Computed values

* Br9CdCs3Hg2 [P-3m1]: r2SCAN+rVV10 V_zz at the Hg nucleus -0.24 ×10²¹ V/m², η of the EFG at Hg 0.00, modulus of the mercury nuclear quadrupole coupling e²Qq/h 2.23 MHz, highest NQR transition frequency for Hg 1.12 MHz
* LaNiPt2 [R-3m]: r2SCAN+SOC m_L(Pt) with spins along the c direction 0.016 μ_B
* CuAu-type copper indium diselenide, holes: HSE06+SOC absolute Seebeck coefficient S(T = 600 K) at doping level N = 1e+18 cm⁻³ 599 uV/K, absolute Seebeck coefficient S(T = 600 K) at doping level N = 1e+19 cm⁻³ 409 uV/K, absolute Seebeck coefficient S(T = 600 K) at doping level N = 1e+20 cm⁻³ 226 uV/K, absolute Seebeck coefficient S(T = 600 K) at doping level N = 1e+21 cm⁻³ 100 uV/K
* Pt2RhSnY3Zn2 [Amm2]: r2SCAN V_zz at the Pt nucleus 31.7 ×10²¹ V/m², η of the EFG at Pt 0.49
* Cu3F2O6Te2 [C2/m]: r2SCAN antiferromagnetic ordering temperature 55 K, T_MF 186 K, paramagnetic Curie–Weiss temperature -175 K, spin-wave bandwidth 178 meV, maximum spin-wave velocity 20 km/s, lowest magnon propagation speed 3.7 km/s
* AgF6HgNi [C2/c]: r2SCAN+U η of the EFG at Ag 0.26, V_zz at the Hg nucleus -27.9 ×10²¹ V/m², η of the EFG at Hg 0.63, modulus of the mercury nuclear quadrupole coupling e²Qq/h 261 MHz, highest NQR transition frequency for Hg 139 MHz
* BiCrPd5 [P4/mmm]: r2SCAN+SOC anisotropy constant K -1.71 MJ/m³, anisotropy energy E_ani -1.3 meV per magnetic atom
* amorphous Al0.7Sc0.3O1.5 on GaN: r2SCAN (remark: a learned potential made the glass) dielectric film density 3.174 g/cm³, optical permittivity of the dielectric 3.107
* Ca3Ge3Pt [C2/m]: r2SCAN V_zz at the Pt nucleus 23.1 ×10²¹ V/m², η of the EFG at Pt 0.17
* CoGa4Ti5 [P4/mmm]: r2SCAN+SOC cobalt orbital moment m_orb for S ∥ a 0.039 μ_B
* Au2La2Sn [Immm]: r2SCAN modulus of the gold nuclear quadrupole coupling e²Qq/h 293 MHz, highest NQR transition frequency for Au 147 MHz
* CrMoRh2 [I4/mmm]: r2SCAN+SOC anisotropy constant K 2.52 MJ/m³, anisotropy energy E_ani 0.88 meV per magnetic atom
* Y2Pt3AuSi4 [P-4m2], 197Au Mössbauer spectrum: r2SCAN quadrupole splitting ΔE_Q of Au -0.92 mm/s, V_zz at the Au nucleus -8.71 ×10²¹ V/m², η of the EFG at Au 0.00
* tetradymite-type Sb2SeTe2 [R-3m]: revTPSS computed E_g 0.00 eV; vs measured: band gap = 0.34 eV (296 K, optical transmission)
* BiGaSe5Sr2 [Cmc21]: r2SCAN+rVV10 Sr RMS displacement per axis at 0 K 0.047 Å, Bi RMS displacement per axis at 0 K 0.036 Å, Ga RMS displacement per axis at 0 K 0.044 Å, Se RMS displacement per axis at 0 K 0.045 Å
* orthorhombic silver thiogallate, Ga_S, Wyckoff position 4a (0.1, 0.14, 0.61): r2SCAN with HSE06 band edges (remark: further charges may be stable) (+3/+1) CTL above the VBM 0.56 eV